DFT results

Crystal & Space group & System & expt. & Method & Remark & Result \\
\hline
Cs2SnI2Cl2 & Fmm2 & - & - & r2SCAN+rVV10 & - & volume 42 Å³ per atom \\
GaAlP2 & P-4m2 & - & - & optB86b-vdW & - & net moment 0.0 μB per atom \\
crystal of GaP with zinc doping of 10^18.3 per cm³, thermally annealed at 475 °C following 475 °C growth at anion share 0.33 under hydrogen at 10^−1 bar & - & - & - & VASP (PBEsol with hybrid band edges) & - & log10 of the holes per cm³ 17.60; log10 of the solubility per cm³ 17.61; supersaturation 0.0926 eV \\
La2OsZn(111) surface & Fm-3m & alternate slab termination & - & r2SCAN+rVV10 & perhaps lowered by a distortion & surface energy 0.8 J/m² \\
F (CN = 3) in HfO2 (t = 2 nm) on a SiO2 IL (tIL = 1.07 nm, dipole = +0.4 V) & - & - & - & HSE06 trap levels in a multiphonon trap-assisted tunnelling and Tsu-Esaki device model & - & log10 of the gate leakage in A/cm² -2.70 \\
BaSn2 & P-3m1 & - & volume = 34.65 Å³/atom (293 K, diffraction) & GGA-PBE & - & volume 36 Å³ per atom \\
Ir/Ni1/Co2/Ir1/Au1 at −1% strain & - & - & - & spin-polarised PBEsol & - & work function 5.46 eV; cap's work of separation 6.01 J/m² \\
GaInAs2 structure under an imposed strain of −2% & - & - & - & golden rule on k·p from HSE with spin-orbit coupling, exact exchange interpolated by composition & - & radiative coefficient B 1.63 10⁻¹⁰ cm³/s \\
Rh6PbGe4 & P-6m2 & - & - & r²SCAN & - & density 10.80 g/cm³; energy above competing phases 24 meV/atom; cohesive energy 5.07 eV/atom; states at Fermi level 0.48 per eV per atom \\
Br2GdI & C2/m & - & - & r2SCAN+rVV10 & - & exfoliation energy 10.1 meV/Å² \\
CGaOSc & R3m & - & - & HSE06+D3 & - & calculated band gap 1.9 eV \\
CaN2Si & I-42d & - & - & PBEsol ΔSCF, scaled to measurement & - & estimated energy of Ce³⁺'s lowest 4f-5d absorption 2.58 eV \\
BaRh2(10-10) surface & P6_3/mmc & - & - & r²SCAN & - & work function 2.1 eV \\
Hf2LiTe3 & P6_3/mmc & - & - & r2SCAN+rVV10 & - & volume 24 Å³ per atom \\
AlIn3PAs3/AlGaAsSb (cation first, ε = +1.2% in AlGaAsSb) & - & - & - & our DFT code (PBE) & positive if it keeps its carrier in the second material & valence band offset 0.434 eV; conduction band offset -0.211 eV \\
P2Th & P4/nmm & - & - & r2SCAN+rVV10 & - & volume 22 Å³ per atom \\
PbPd2Tm2 & P4/mbm & H at an interstitial site & - & r²SCAN & 4f moments left out & binding energy of one added H atom 0.20 eV; volume that one added H atom takes up 2.4 Å³; change of the cell's net moment with one H atom added 0.00 μB \\
CCH|Si1Ge3Si1|H at +2.1% strain with 4×10¹² holes per cm² & - & - & - & our DFT code (LDA, charged gate) & - & Stark shift of the gap -17 meV; gate voltage 0.811 V; capacitance-equivalent thickness 2.20 nm \\
S2Sr & I4/mcm & - & S2Sr (C2/c): band gap = 2.47 eV (nanostructure, diffuse reflectance) & r²SCAN & - & calculated band gap 1.7 eV \\
Na4Ru(NO2)6·H2O & C2/c & - & - & r²SCAN & - & net moment 0.0 μB per atom \\
La2Co2Ga & C2/c & - & - & r²SCAN & - & net moment 0.0 μB per atom \\
10 µm of 3C-BP, doped to 3.5e15 cm⁻³ & - & - & - & GGA-PBEsol & - & energy above the binaries 0.0 meV per atom \\
GaMo2O8Rb & P-3m1 & - & - & r²SCAN & - & energy of formation -2.2 eV per atom \\
Si: silicon with 1 C, 1 P and 1 H added, and 1 Si removed, in charge state +2, structure 48bf93 & - & - & - & r²SCAN & - & energy from the start -2.52 eV \\